Calculated properties

r2SCAN+U gives Ca2FeNbO6 (R3) (element: Li) a mean binding energy of Li in the voids of 1.79 eV per atom, a mean voltage on filling with Li of 1.79 V, a swelling on filling with Li of 3.2 %, an energy above rivals once filled with Li of 53 meV per atom and a largest strain on filling it with Li of 1.1 %. DFT-r2SCAN gives LiCo2AsP (P4/mmm) a shear modulus of 47 GPa and a Young's modulus of 123 GPa. DFT-r2SCAN predicts that CrFe2S4 (Imma, no. 74) has an energy of formation of -0.73 eV per atom. DFT-r2SCAN gives LiOsO2F2 (P2/c) a spin polarisation of a current along its best direction of 0.0 %, a largest altermagnetic splitting of 0.00 eV and a mean altermagnetic splitting of 0.000 eV. r2SCAN+U+V gives MnF3 (C2/c) (element: Mn) a mean U by linear response in r2SCAN of 6.17 eV and a mean V to the ligands by linear response in r2SCAN of 1.42 eV. r2SCAN+D4 predicts that As2S3IBr2 (P1, no. 1) has a density of 3.44 g/cm³ and an energy above competing phases of 158 meV/atom. DFT-r2SCAN predicts that PON (Cmmm, no. 65) (non-spin-polarized) has a computed band gap of 2.78 eV. r2SCAN+rVV10 predicts that CoTl2Br4 (P21/m, no. 11) has a net moment of 0.00 μB per atom. r2SCAN+rVV10 gives CdK2O2 (Pbcn, no. 60) a density of 3.95 g/cm³, an energy above competing phases of -20 meV/atom and a cohesive energy of 3.11 eV/atom. DFT-r2SCAN predicts that Be3La2N2 (Cmmm, no. 65) has a bulk modulus of 94 GPa. r2SCAN with spin-orbit coupling gives chalcopyrite AlGaP2 a split-off energy of the valence edge in r2SCAN of 0.068 eV, a spin splitting at the valence edge in r2SCAN of 0.000 meV, a Rashba coefficient of the valence edge in r2SCAN of 0.00 eV Å, a spin splitting at the conduction edge in r2SCAN of 0.000 meV and a Rashba coefficient of the conduction edge in r2SCAN of 0.04 eV Å. DFT-r2SCAN gives AlTi2 (Cmmm, no. 65) a volume of 16.6 Å³ per atom. Experimentally, KH2PO4 (phase not stated) has a density of 2338 kg/m³ (single crystal, tetragonal -42m). Experimentally, KH2PO4 (tetragonal paraelectric, I-42d) has a band gap of 7.6 eV. DFT-HSE06 predicts that KH2PO4 (Fdd2, no. 43) has a computed least direct gap of 7.25 eV, a density of 2.25 g/cm³ and an energy above competing phases of -18 meV/atom. r2SCAN+U predicts that Sr2FeAuO6 (C2/m) has a largest atomic moment of 3.82 μB, a magnetisation of 0.00 T and a lead of parallel spins over the best other order of -122 meV per magnetic atom. r2SCAN+D4 predicts that SbSeOF7 (P21/m, no. 11) has a volume of 15.1 Å³ per atom. DFT-r2SCAN gives Ga3RhNi2Y3 (P-62m, no. 189) (non-spin-polarized) a shear modulus of 31 GPa and a Young's modulus of 84 GPa.